Calculated properties

1. Cr3AlSi5 [C2]: DFT-PBE bulk modulus 185 GPa
2. NaGdSiS4 [Pnma]: the Hubbard-I limit (on PBEsol, with multiplets scaled to measurement) f-ion oxidation state (Hubbard-I) 3, valence-band-to-f charge-transfer energy in the Hubbard-I approximation 5.9 eV
3. Ba2SrSeO6 [Fm-3m]: DFT-HSE06 mean atomic volume 15 Å³ per atom
4. CeRh4In3 [P4/mmm]: DFT-PBE largest site-resolved magnetic moment 0.21 μ_B, saturation magnetic polarisation Js 0.02 T, magnitude of the spin polarisation P at the Fermi energy 41 %, magnetic energy difference ΔE = E_other − EFM (lowest-energy other order) 1 meV per magnetic atom